Compound, Space group, Case, experiment, Functional, Remark, Result
rutile VO2, P42/mnm, +1% biaxial strain in the (001) plane, "unstrained VO2 (phase not stated): band gap = 0.67 eV (semiconducting state, below transition)", DFT-PBEsol, doubtful, theoretical bandgap energy 0.00 eV
glaserite-type K₁.₅Na₀.₅CrO₄, -, at 4.5 GPa, K1.5Na0.5CrO4 (P-3m1) at ambient pressure: volume = 15.96 Å³/atom (diffraction), DFT-r2SCAN, -, V/N 14.2 A^3/atom
lanthanum niobate, P-4m2, -, -, MS2, -, formation energy from the elements -2.91 eV/atom
Mo₂ReS₅Se, -, ultrathin sheet, -, DFT (LDA), doubtful, "near-Fermi-level density of states (DOS, window half-width ≈ 0.2 eV) 0.467 states/eV per atom"
niobium molybdenum sulfide (NbMoS₄), P-6m2, uniaxially strained by -1% along [11-20], -, PBE+D3(BJ), -, strain averaged over the two transverse directions 0.181 %
zirconium molybdenum nitride (ZrMo₅N₆), C2/m, (001) in-plane biaxial strain of -0.8%, -, PET-OMAD-S (machine-learned potential), -, V/N 10.0 A^3/atom
Mn-Fe-Co compound Mn₂FeCo, Pmmm, "(001) biaxial strain, ε∥ = +1.5%, ε⊥ = 0", -, DFT-PBE, -, net magnetic moment μ 1.67 μB/atom
ordered Sn₀.₃₇₅Si₀.₁₂₅Ge₀.₅, Amm2, -, -, PBE+SOC, -, "near-Fermi-level density of states (DOS, window half-width ≈ 0.2 eV) 0.089 states/eV per atom"
TlGaBi2, P4/mmm, -, -, DFT-PBEsol, -, a-axis lattice constant 4.714 Å; lattice parameter c 5.000 Å; ρ_calc 10.34 g/cm^3; mean nearest-neighbour distance 3.333 Å; d_min(Bi–first shell) 3.333 Å; maximum first-shell bond length around bismuth 3.436 Å
Nb-Pt-Al compound Nb₆PtAl, P-4m2, -, -, PET-OMat-S (machine-learned potential), -, Hill shear modulus 65.12 GPa; aggregate Young's modulus Y (VRH) 172.8 GPa; elastic constant C11 284.1 GPa; elastic constant C12 108.5 GPa; elastic constant C13 105.2 GPa; elastic constant C33 289.0 GPa
Ti3SnS8, -, sheet, -, optB86b-vdW, doubtful, "near-Fermi-level density of states (DOS, window half-width ≈ 0.2 eV) 0.076 states/eV per atom"
NaMnO2, P-1, -, -, PW91, doubtful, hole conductivity effective mass (directional harmonic mean) 2.486 m0
ordered VGe₀.₅Sn₀.₅, R3m, -, -, DFT-PBEsol, -, V/N 18.6 A^3/atom
tin molybdenum sulfide (SnMoS₄), P-6m2, at 1.5 GPa, -, PET-OMat-S+D3(BJ) (machine-learned potential), -, V/N 19.0 A^3/atom
zinc oxide, -, -, "a = 3.25 Å (wurtzite, bulk), density = 5.68 g/cm³ (hexagonal (6mm), single crystal)", DFT-r2SCAN, -, a-axis lattice constant 3.238 Å; lattice parameter c 5.231 Å; ρ_calc 5.689 g/cm^3; mean nearest-neighbour distance 1.975 Å
Al3P2As, P-3m1, +2% biaxial strain in the (0001) plane, -, DFT-r2SCAN, -, out-of-plane strain ε⊥ for the (0001) orientation -1.427 %
Cu-Mg-Ga compound Cu₄MgGa, P-6m2, at 10 GPa, -, DFT-r2SCAN, -, "near-Fermi-level density of states (DOS, window half-width ≈ 0.2 eV) 0.204 states/eV per atom"
ordered Hg₀.₅Zn₀.₅Se₀.₅Te₀.₅, P2, (001) in-plane biaxial strain of -1.5%, -, HSE06@PBE, -, "theoretical direct gap Eg,dir 0.981 eV"
Ge4SSe2Te, Pm, +0.5% uniaxial strain along [010], -, rev-vdW-DF2, -, "theoretical direct gap Eg,dir 0.656 eV"
Hf₂CN, P4/mmm, "(100) biaxial strain, ε∥ = +3%, ε⊥ = 0", -, DFT-PBE, -, mean nearest-neighbour distance 2.331 Å; d_min(C–first shell) 2.331 Å; maximum first-shell bond length around carbon 2.363 Å
ordered CdSe₀.₂Te₀.₈, I-4, uniaxially strained by +4.5% along [110], "unstrained CdSe0.2Te0.8 (alloy, F-43m): band gap = 1.43 eV (photoluminescence)", DFT-PBEsol, -, theoretical bandgap energy 0.50 eV
Mn-Fe-Pt-Ni compound MnFePtNi₉, P3m1, -, -, LAK, doubtful: it includes the strain energy of another functional's geometry, formation energy from the elements -0.14 eV/atom
silver copper gallium selenide (AgCuGa₂Se₄), I-4, -, -, DFT-PBEsol, -, formation energy from the elements -0.43 eV/atom
K₂CdF₂I₂, P4/mmm, -, -, r²SCAN+D3(BJ), -, "theoretical direct gap Eg,dir 3.255 eV"